Computed values

PBEsol run on Cd₃Hg₂Se₅ (I-4m2) finished: calculated E_gap = 0.0 eV
PBEsol run on AlTaO₄ (aluminum tantalate) (Cmmm), at 9 GPa finished: cell volume per atom = 10 Å3/atom; vs observed: AlTaO4 (C2/m) at ambient pressure: volume 11.73 Å³/atom (diffraction)
rVV10 run on WZrS2Te2 (P-6m2), +1% biaxial strain in the (0001) plane finished: electronic DOS in a window of about ±0.2 eV centered on the Fermi energy = 0.571 states/eV per atom
PBE0@PBE run on Na₂LuAgI₆ (Fm-3m) finished: calculated E_gap = 3.7 eV
r2SCAN run on K₂AgFeF₆ (Fm-3m), uniaxial [111] strain of +2% (remark: not the ground state; doubtful) finished: hole conductivity effective mass (directional harmonic mean) = 1.425 m₀
HSEsol run on BaPbZrSnO₆ (Pmm2) finished: calculated E_g^dir = 4.452 eV
PBE run on BeCd2HgS4 (Pm) finished: incompressibility = 58 GPa
PET-OMat-S+D3(BJ) (machine-learned potential) run on Cd₂Zn₃S₅ (R3m), (11-20) in-plane biaxial strain of -3% finished: cell volume per atom = 21 Å3/atom